Computed values

Na5InF8 in I-4 by HSE06 → atomic volume 12 Å3/atom
In$_2$Se in P6$_3$/mmc, at 4 GPa by PBEsol → atomic volume 24 Å3/atom
ordered AlTe$_{0.5}$Se$_{0.5}$ in P3m1 by BEEF-vdW → atomic volume 30 Å3/atom
TiS$_2$ in C2/m by PET-MAD-S 1.6 (machine-learned potential) → atomic volume 22 Å3/atom; vs experimental value: TiS2 (P-3m1): volume = 18.96 Å³/atom (diffraction)
TaGaO$_4$ in P2$_1$2$_1$2 by r²SCAN → atomic volume 11 Å3/atom
Ga$_2$Ir$_4$VMg in P4/mmm by BEEF-vdW → atomic volume 14 Å3/atom
CuCoTi$_2$ in P4/mmm by PBEsol → atomic volume 13 Å3/atom
GaIn$_6$N$_7$ in R3 by r²SCAN → atomic volume 15 Å3/atom